Computed values

compound; space group; case; method; remark; maximum zone-center phonon frequency (no LO-TO splitting) [1/cm]; measured
Rb4AuI3; Cmmm; at 4 GPa; r2SCAN+D4; without LO-TO splitting; 135; -
HfNb5; Cmmm; at 7.5 GPa; DFT-r2SCAN; without LO-TO splitting; 221; -
Ba3SnO; Pm-3m, cubic; constrained to the Sr3SnO lattice; DFT-HSE06; without LO-TO splitting; 244; -
FeP; I41md, tetragonal; -; DFT-r2SCAN; "doubtful; without LO-TO splitting"; 410; -
Ta5Al; Cmmm, orthorhombic; -; PET-MAD-S 1.6 (machine-learned potential); without LO-TO splitting; 301; -
VSTe; R-3m, rhombohedral; -; r2SCAN+D3(BJ); without LO-TO splitting; 334; -
Sc2Rh6B; Fm-3m, cubic; -; DFT-PBEsol; without LO-TO splitting; 630; -
CoPdB2; Amm2, orthorhombic; -; DFT-HSE06; without LO-TO splitting; 771; -
ZnSO4; I-4; -; DFT-PBEsol; without LO-TO splitting; 1086; -
GaAl2N3; I-4m2, tetragonal; -; DFT-r2SCAN; without LO-TO splitting; 790; -
ZrTiNb2N2; Pm, monoclinic; -; DFT-PBEsol; without LO-TO splitting; 594; -
BaSr4N2S2; C2/m; -; DFT-r2SCAN; without LO-TO splitting; 381; -
MgHgBeS3; Imm2; -; DFT-HSE06; without LO-TO splitting; 538; -
Sn2Ge2SSe3; Pm, monoclinic; ε_biax = +1% in the (001) plane; rVV10; without LO-TO splitting; 234; -
CaHAs; Pnma, orthorhombic; -; DFT-PBEsol; without LO-TO splitting; 1884; -
CoPdCu2N; P4/mmm, tetragonal; (001) plane strained biaxially by -4.5%, remaining dimensions unchanged; PET-OMat-S (machine-learned potential); without LO-TO splitting; 678; -
MgYCu4; F-43m, cubic; -; DFT-r2SCAN; without LO-TO splitting; 256; -
zincblende ZnTe; -; uniaxial [111] strain of +1%; DFT-PBEsol; without LO-TO splitting; 180; unstrained ZnTe (zinc blende, F-43m): highest zone-centre phonon 177 cm⁻¹ (single crystal, 300 K, off-resonance Raman)
Y3Au3Ag3Al2Ga; Imm2; -; DFT-PBEsol; without LO-TO splitting; 223; -
CdSnZn2Te4; I-4, tetragonal; -; PET-OMAD-S (machine-learned potential); without LO-TO splitting; 180; -
Zr2AlC MAX phase; P63/mmc; -; DFT-r2SCAN; without LO-TO splitting; 566; -
PdCuIn4; P4/mmm, tetragonal; -; DFT-PBEsol; without LO-TO splitting; 176; -
Mo6B3C; Amm2; -0.5% biaxial strain in the (001) plane; DFT-r2SCAN; without LO-TO splitting; 583; -
Cd2Sn2As2BiSb; C2, monoclinic; +2.4% uniaxial deformation along [100], cell otherwise fixed; SevenNet-l3i5+D3(BJ) (machine-learned potential); without LO-TO splitting; 191; -
rhombohedral LaAlO3; R-3c; -4.5% biaxial strain in the (0001) plane; DFT-PBEsol; without LO-TO splitting; 846; -
Y2Zn6Mg; P-3m1; -; DFT-PBEsol; without LO-TO splitting; 299; -
SrAg3Ga; I4mm; -; PET-OMat-S (machine-learned potential); without LO-TO splitting; 176; -
Na4AuBr2Cl; P2/m, monoclinic; -; DFT-PBEsol; without LO-TO splitting; 210; -
TaNbAsP; Pmm2; -3% biaxial strain in the (001) plane; DFT-PBEsol; without LO-TO splitting; 400; -
PbSnSSe; R3m, rhombohedral; -; PET-OMat-S (machine-learned potential); without LO-TO splitting; 216; -
NbAl2C2; R-3m; -; PET-OMAD-S (machine-learned potential); without LO-TO splitting; 606; -
high-temperature hexagonal BaAl2O4; -; -; DFT-HSE06; without LO-TO splitting; 974; -